Calculated properties

formula	space group	system	functional	remark	result	expt.
Ni2PtCo	P4/mmm, #123	-	HSE06	doubtful: it relaxed to a cell whose proportions differ from the given one's by over 8%	calculated band-gap energy 0.0 eV	-
GaAuMg2Se4	I-42m, #121	external pressure of 6 GPa	PET-OMat-S+D3(BJ) (machine-learned potential)	-	atomic volume 23 Å3/atom	-
TiSi4TaC6	P3m1, #156	under biaxial strain of +2.4% in the (10-10) plane	r²SCAN	-	atomic volume 12 Å3/atom	-
Zn5S3SeTe	R3m, #160	under biaxial strain of +3% in the (10-10) plane	BEEF-vdW	-	atomic volume 24 Å3/atom	-
silicon	C2/m, #12	-1% [100] uniaxial strain	SCC-DFTB (tight binding)	-	atomic volume 21 Å3/atom	unstrained Si (Fd-3m): volume = 20.02 Å³/atom (300 K, diffraction)
GaCd2CuSe4	I-4, #82	-	PBEsol+U	-	calculated band-gap energy 0.5 eV	-
HgRbTlTe	F-43m, #216	-	B3LYP	-	calculated band-gap energy 2.1 eV	-
In2TeMoO8	Cmmm	-	HSE06	-	calculated minimum direct energy gap 1.518 eV; directionally averaged hole effective mass (harmonic mean) 0.605 m0	-